DFT results

BaSnO$_{2}$S [P4/mmm], pressure: 3 GPa by PBE (remark: doubtful) → DOS within ~0.2 eV of E$_{F}$ 0.075 states/eV per atom
NiCuZn$_{2}$ [Pmmm], -2.4% isotropic strain within the (010) plane by PBEsol → DOS within ~0.2 eV of E$_{F}$ 0.417 states/eV per atom, mean carrier speed at the Fermi energy 6.407 10⁵ m/s
ZrPtSi$_{2}$ [Pmn2$_{1}$], +2.4% isotropic strain within the (010) plane by PBE → DOS within ~0.2 eV of E$_{F}$ 0.338 states/eV per atom, strain energy 12.83 meV per atom, mean in-plane stress (negative in compression) 5.153 GPa
Ti$_{2}$RhCu [P4/mmm] by WC → DOS within ~0.2 eV of E$_{F}$ 1.174 states/eV per atom, mean carrier speed at the Fermi energy 2.062 10⁵ m/s
SrZrCu$_{4}$Si$_{4}$ [P4mm], using the SrZrPd$_{4}$Si$_{4}$ cell parameters by PBEsol → DOS within ~0.2 eV of E$_{F}$ 0.291 states/eV per atom
silver (Ag) by LDA (remark: doubtful) → DOS within ~0.2 eV of E$_{F}$ 0.277 states/eV per atom
V2HfTa2C5 [Immm] by r2SCAN (remark: doubtful: the k-mesh, or the interpolation on it, may be too coarse) → DOS within ~0.2 eV of E$_{F}$ 0.359 states/eV per atom
vanadium dioxide(R), +2% [100] uniaxial strain, lateral dimensions fixed by PBEsol → DOS within ~0.2 eV of E$_{F}$ 0.519 states/eV per atom, spin polarization near E$_{F}$ 84.27 %, largest local magnetic moment (spin contribution) 0.808 Bohr magnetons, strain energy 3.814 meV per atom, tension-positive uniaxial stress 6.392 GPa
Tl$_{2}$SbCl [P$\bar{6}$m2] by PBE → DOS within ~0.2 eV of E$_{F}$ 0.435 states/eV per atom
hcp aluminum [P6$_{3}$/mmc], starting from hexagonal close packing by LAK → DOS within ~0.2 eV of E$_{F}$ 0.382 states/eV per atom, mean carrier speed at the Fermi energy 15.17 10⁵ m/s, structural energy difference ΔE relative to the fcc phase 38.13 meV per atom
SnCuO$_{2}$ [P4mm] by LDA (remark: doubtful: it relaxed to a cell whose proportions differ from the given one's by over 8%) → DOS within ~0.2 eV of E$_{F}$ 0.451 states/eV per atom, mean carrier speed at the Fermi energy 3.367 10⁵ m/s
LiGd$_{2}$ZnIn$_{2}$ [P$\bar{6}$m2] by WC → DOS within ~0.2 eV of E$_{F}$ 0.613 states/eV per atom, spin polarization near E$_{F}$ -26.97 %, largest local magnetic moment (spin contribution) 7.533 Bohr magnetons
cobalt trifluoride (CoF$_{3}$) [R$\bar{3}$c], shear strain of +1.8% between the [11$\bar{2}$0] and [0001] directions by PBEsol → DOS within ~0.2 eV of E$_{F}$ 0.933 states/eV per atom, spin polarization near E$_{F}$ -58.89 %, largest local magnetic moment (spin contribution) 1.727 Bohr magnetons, τ$_{shear}$ 1.330 GPa; vs experiment: unstrained CoF3 (rhombohedral VF3 type, R-3c): ordered moment = 4.4 μB (for Co, neutron diffraction)
molybdenum (Mo) [Fm$\bar{3}$m] by PBEsol → DOS within ~0.2 eV of E$_{F}$ 1.225 states/eV per atom, mean carrier speed at the Fermi energy 5.558 10⁵ m/s
1T-titanium diselenide, -0.5% isotropic strain within the (0001) plane by r2SCAN → DOS within ~0.2 eV of E$_{F}$ 0.248 states/eV per atom, mean carrier speed at the Fermi energy 4.078 10⁵ m/s
Sr$_{2}$TiBiO$_{6}$ [P4/mmm] by optB88-vdW → DOS within ~0.2 eV of E$_{F}$ 0.108 states/eV per atom
nickel monosilicide (NiSi) [Pmmn], -0.75% isotropic strain within the (001) plane by PBEsol → DOS within ~0.2 eV of E$_{F}$ 0.287 states/eV per atom, mean carrier speed at the Fermi energy 5.794 10⁵ m/s
NaCuGaS$_{3}$ [Imm2] by r2SCAN → DOS within ~0.2 eV of E$_{F}$ 0.404 states/eV per atom
CrPI [P$\bar{6}$m2] by PBE → DOS within ~0.2 eV of E$_{F}$ 0.647 states/eV per atom, spin polarization near E$_{F}$ 56.71 %, largest local magnetic moment (spin contribution) 3.374 Bohr magnetons
TiNb3Ru4 [P4/mmm], -2.4% biaxial strain in the (001) plane by r2SCAN → DOS within ~0.2 eV of E$_{F}$ 1.043 states/eV per atom
NbCo [P-6m2] by PBEsol → DOS within ~0.2 eV of E$_{F}$ 1.261 states/eV per atom, mean carrier speed at the Fermi energy 3.223 10⁵ m/s, spin polarization near E$_{F}$ -11.02 %, largest local magnetic moment (spin contribution) 0.697 Bohr magnetons
fluorite-type Al$_{2}$Cu [Fm$\bar{3}$m] by optB86b-vdW → DOS within ~0.2 eV of E$_{F}$ 0.284 states/eV per atom, mean carrier speed at the Fermi energy 11.38 10⁵ m/s, Hill-averaged shear modulus G$_{H}$ 56.11 GPa, VRH Young's modulus 141.3 GPa, elastic tensor component C$_{11}$ 160.5 GPa, elastic tensor component C$_{12}$ 66.15 GPa; vs experiment: Al2Cu (I4/mcm): shear modulus = 41.4 GPa (4.2 K, ultrasonic pulse-echo); Al2Cu (theta phase, I4/mcm): Young's modulus = 109.9 GPa (4.2 K, pulse-echo-overlap ultrasound)
PbGe [F$\bar{4}$3m], using the PbSn cell parameters by PBEsol+SOC → DOS within ~0.2 eV of E$_{F}$ 0.255 states/eV per atom, mean carrier speed at the Fermi energy 5.982 10⁵ m/s
CuPF$_{4}$ [Cmmm], pressure: 8 GPa by PBE → DOS within ~0.2 eV of E$_{F}$ 0.405 states/eV per atom, spin polarization near E$_{F}$ -57.16 %, largest local magnetic moment (spin contribution) 0.131 Bohr magnetons
ZrZnP [P-62m], +2.4% uniaxial strain along [0001] by PBE → DOS within ~0.2 eV of E$_{F}$ 0.555 states/eV per atom, strain energy 3.048 meV per atom, tension-positive uniaxial stress 2.551 GPa
Zr$_{6}$Al$_{2}$CO [C2/m], +2.4% isotropic strain within the (001) plane by PBEsol → DOS within ~0.2 eV of E$_{F}$ 0.647 states/eV per atom, strain energy 15.34 meV per atom, mean in-plane stress (negative in compression) 5.760 GPa
AuAg$_{3}$ [Pmmn], +2.4% strain applied along the [010] axis by PBE → DOS within ~0.2 eV of E$_{F}$ 0.236 states/eV per atom
Hf2Nb3 [Fmmm], +0.75% biaxial strain in the (100) plane by PBEsol → DOS within ~0.2 eV of E$_{F}$ 1.474 states/eV per atom, strain energy 0.784 meV per atom, mean in-plane stress (negative in compression) 0.995 GPa
ZnGeSn$_{2}$N$_{4}$ [I$\bar{4}$], -1.6% isotropic strain within the (001) plane by PBEsol → DOS within ~0.2 eV of E$_{F}$ 0.202 states/eV per atom, strain energy 3.231 meV per atom, mean in-plane stress (negative in compression) -2.030 GPa
Ni$_{4}$AgCuSn$_{2}$ [R$\bar{3}$m], +1.6% strain applied along the [1$\bar{1}$00] axis by LDA → DOS within ~0.2 eV of E$_{F}$ 0.575 states/eV per atom
Ba$_{2}$CuSe$_{3}$ [P$\bar{6}$] by PBEsol → DOS within ~0.2 eV of E$_{F}$ 0.800 states/eV per atom, spin polarization near E$_{F}$ -17.27 %, largest local magnetic moment (spin contribution) 0.239 Bohr magnetons
MoPt [P4/mmm], on the lattice of CoPt by WC → DOS within ~0.2 eV of E$_{F}$ 1.089 states/eV per atom, mean carrier speed at the Fermi energy 4.292 10⁵ m/s